Pb4Ge3Sn (space group P3m1)
functional: LDA
bulk modulus: 44 GPa

Al1 Fe4 Si2 V1 (space group R-3m)
functional: HISS
bulk modulus: 292 GPa

B2 RuAl
functional: PBEsol
bulk modulus: 221 GPa
lab value: bulk modulus 208 GPa (polycrystal, experimental column of Table 8)

Na3ZnF6 (space group R3)
functional: SevenNet-l3i5 (machine-learned potential)
bulk modulus: 42 GPa

Ru6 V1 W1 (space group P-6m2)
functional: PET-MAD-S 1.6 (machine-learned potential)
bulk modulus: 248 GPa

Y2Rh2Cu (space group Immm)
functional: PBEsol
bulk modulus: 121 GPa

Au (space group Fm-3m)
functional: PBEsol
bulk modulus: 175 GPa
lab value: bulk modulus 180 GPa (fcc)

C1 Si2 Ti6 (space group P-62m)
functional: PBEsol
bulk modulus: 171 GPa

Hg1 K2 Se4 Si1 (space group I-42m)
functional: vdW-DF2
bulk modulus: 22 GPa

Al1 H6 Na1 Rb2 (space group Fm-3m)
functional: PBEsol
bulk modulus: 28 GPa

As2 Ca4 H1 I1 (space group R-3m)
functional: PET-OMat-S (machine-learned potential)
bulk modulus: 29 GPa

Rb2MgI3Cl (space group Immm)
functional: PBEsol
bulk modulus: 17 GPa

C4 Mo1 Ta2 W1 (space group Pmm2)
functional: PBEsol
bulk modulus: 346 GPa

VWSe3Te (space group P3m1)
functional: HSE06+D3(BJ)
bulk modulus: 63 GPa

Ge1 Mo3 Sn1 W3 (space group R3)
functional: PBEsol
bulk modulus: 257 GPa

Ag1 Al1 Ti1 (space group Immm)
functional: PBEsol
bulk modulus: 122 GPa

YRu2GeSi (space group I4mm)
functional: PET-OMat-S (machine-learned potential)
bulk modulus: 143 GPa

Au1 Ga1 Sr1 Zn1 (space group R3m)
functional: HSE06
bulk modulus: 51 GPa

C2 Nb1 Ti1 (space group P-6m2)
functional: PBEsol
bulk modulus: 231 GPa

Fe1 Ti2 Zn3 (space group R-3m)
functional: PBEsol
remark: doubtful
bulk modulus: 129 GPa

Mo3S5Se (space group Cm)
functional: rVV10
bulk modulus: 52 GPa

As2 Ge2 Nb1 Zr1 (space group P4mm)
functional: r2SCAN
bulk modulus: 132 GPa

Cs2 O5 Ti2 (space group C2/m)
functional: SevenNet-0 (machine-learned potential)
bulk modulus: 48 GPa

Cu4 Pd1 Sc1 (space group F-43m)
functional: PET-OMat-S (machine-learned potential)
bulk modulus: 127 GPa